Computed values

Zn$_{2}$NbSi [P4/mmm]; DFT (r2SCAN); formation energy: -0.16 eV per atom
Ga$_{4}$InCuTe$_{8}$ [P$\bar{4}$2m]; DFT (r2SCAN); formation energy: -0.39 eV per atom
BaGa$_{2}$O$_{4}$ (barium gallate) [P6$_{3}$22]; DFT (LDA); formation energy: -2.54 eV per atom
GaSbSSe3 [P1]; PET-OMat-S+D3(BJ) (machine-learned potential); formation energy: -0.25 eV per atom
Sn$_{2}$Nb [I4/mcm]; PET-MAD-S 1.6 (machine-learned potential); formation energy: -0.06 eV per atom
Hg$_{5}$Se$_{3}$Te$_{2}$ [C2/m]; DFT (r2SCAN); formation energy: -0.10 eV per atom
CuCN (copper(I) cyanide) [P6mm]; RPA@r2SCAN; formation energy: 0.35 eV per atom [measured: CuCN (phase not stated): formation enthalpy 96.2 kJ/mol, or 0.332 eV/atom (298 K)]
MoSiB$_{4}$ [Immm]; PET-OMat-S (machine-learned potential); formation energy: 0.09 eV per atom
Al$_{2}$MgGeN$_{4}$ [I$\bar{4}$2m]; DFT (r2SCAN); formation energy: -1.20 eV per atom
antifluorite magnesium germanide; PET-MAD-S 1.6 (machine-learned potential); formation energy: -0.36 eV per atom [measured: formation enthalpy -103 kJ/mol (least negative of the published measurements)]
Al$_{2}$RuNi [I$\bar{4}$m2]; DFT (PBEsol); formation energy: -0.45 eV per atom
Hf2MoPt [P4/mmm]; rev-vdW-DF2; formation energy: -0.66 eV per atom
HfSc$_{2}$N$_{2}$ [Immm]; hybrid DFT (HSE06); formation energy: -1.59 eV per atom
Ti3Ta2NbV3Ru3 [Cmm2]; DFT (r2SCAN); formation energy: -0.36 eV per atom
RuBaF$_{6}$ [R$\bar{3}$m]; hybrid DFT (HSE06) (remark: doubtful: it includes the strain energy of another functional's geometry); formation energy: -2.83 eV per atom
NiPt$_{3}$Hf$_{4}$Ge$_{4}$ [R3m]; AM05 (remark: doubtful: it includes the strain energy of another functional's geometry); formation energy: -0.91 eV per atom
SnAuCu [F$\bar{4}$3m]; r2SCAN-L; formation energy: -0.01 eV per atom
CaBaAs$_{2}$ [P$\bar{6}$m2]; DFT (LDA); formation energy: -1.12 eV per atom
FeCd2Ag [P4/mmm]; DFT (LDA) (remark: doubtful: it includes the strain energy of another functional's geometry); formation energy: 0.17 eV per atom
Rh$_{5}$Ta [Cmmm]; r2SCAN+rVV10; formation energy: -0.42 eV per atom
Zr2WMo3N6 [P312]; optB86b-vdW; formation energy: -0.93 eV per atom
ZrTa$_{5}$CN$_{2}$ [P3m1]; TM (remark: doubtful: it includes the strain energy of another functional's geometry); formation energy: -0.90 eV per atom
InTlSeCl$_{6}$ [I$\bar{4}$]; DFT (PBEsol); formation energy: -0.68 eV per atom
AlGaNAs [Pmn2$_{1}$]; vdW-DF3-opt2; formation energy: -0.59 eV per atom
Ga$_{3}$Zn$_{2}$Mg [Cmmm]; PET-OMat-S (machine-learned potential); formation energy: -0.03 eV per atom
Ti$_{2}$Zr$_{2}$SiGe [Imma]; vdW-DF-cx (remark: doubtful: it includes the strain energy of another functional's geometry); formation energy: -0.81 eV per atom
LuNbS2O2 [C2]; SevenNet-l3i5+D3(BJ) (machine-learned potential); formation energy: -2.16 eV per atom
α-Ga$_{4}$GeO$_{8}$ [C2/m]; MACE-MPA-0 (machine-learned potential); formation energy: -1.97 eV per atom
InYO2 [R-3m]; hybrid DFT (HSE06); formation energy: -1.65 eV per atom
MgYZn2In [I-4m2]; OFR2; formation energy: -0.35 eV per atom
LaAlSn [P-6m2]; DFT (PBEsol); formation energy: -0.63 eV per atom
In$_{2}$GaBBi$_{2}$Sb$_{2}$ [Pmm2]; hybrid DFT (HSE06); formation energy: 0.16 eV per atom